DFT results

Task: estimate the RPBE result for GaSb [I-4m2] (-0.75% uniaxial strain along [110]).
Answer: atomic volume 25.4 Å³/atom

Task: estimate the PBE+U result for Ca3Fe2O12W2 [#6].
Answer: atomic volume 12.4 Å³/atom

When GeO2 (P42/mnm) is measured, the volume is 9.21 Å³/atom (diffraction).
Task: estimate the GGA-PBEsol result for beta-quartz germanium dioxide [#180].
Answer: atomic volume 16.5 Å³/atom

Q: What does GGA-PBEsol give for Ba2Cl2N2Si [#12] (at p = 2 GPa)?
A: The atomic volume is 23.9 Å³/atom.

When unstrained BN (P63/mmc) is measured, the volume is 9.04 Å³/atom (diffraction).
Q: What does LDA give for h-boron nitride [#194] (ε_biax = -2.4% in the (0001) plane)?
A: The atomic volume is 8.0 Å³/atom.

Task: estimate the GGA-PBE result for Bi2Mo3Zr3 [#155] (ε_biax = -3% in the (0001) plane).
Answer: atomic volume 19.4 Å³/atom

Q: What does GGA-PBEsol give for AgAuPt2 [#25]?
A: The atomic volume is 15.8 Å³/atom.

Task: estimate the GFN1-xTB (tight binding) result for GeSi2Sn [#115] (ε_biax = -1.2% in the (001) plane).
Answer: atomic volume 24.7 Å³/atom

Q: What does LDA give for CdO2Zn [#123] (ε_biax = +1.2% in the (100) plane)?
A: The atomic volume is 11.3 Å³/atom.

Q: What does GGA-PBEsol give for F6KMg2Rb [#123] (ε_biax = -0.8% in the (001) plane)?
A: The atomic volume is 12.9 Å³/atom.

Q: What does GFN1-xTB (tight binding) give for Pb5STe4 [#139] (ε_[100] = -1.5%, uniaxial)?
A: The atomic volume is 28.6 Å³/atom.

When AlHO2 (Pnma) is measured, the volume is 7.38 Å³/atom (diffraction).
Task: estimate the PBEsol+D3(BJ) result for delta-AlHO2 [#58].
Answer: atomic volume 6.9 Å³/atom

Q: What does LDA give for CdS3Zn2 [#156]?
A: The atomic volume is 20.5 Å³/atom.

Q: What does GGA-PBEsol give for Li2Se2V [#42] (ε_biax = -2% in the (001) plane)?
A: The atomic volume is 19.7 Å³/atom.

Task: estimate the PET-OMat-S (machine-learned potential) result for AsBInSb [#156].
Answer: atomic volume 21.9 Å³/atom

Q: What does r²SCAN give for Cs2I9Pb3Rb [#164]?
A: The atomic volume is 50.8 Å³/atom.